Computed values

Compound; Space group; System; Theory; Volume [Å³/atom]; experiment
4H-Ag; P63/mmc; started as P63/mmc; SevenNet-0 (machine-learned potential); 18.1; volume = 18.04 Å³/atom (diffraction)
ZnSiN2; P3m1, #156; external pressure of 4.5 GPa; PBE; 10.5; -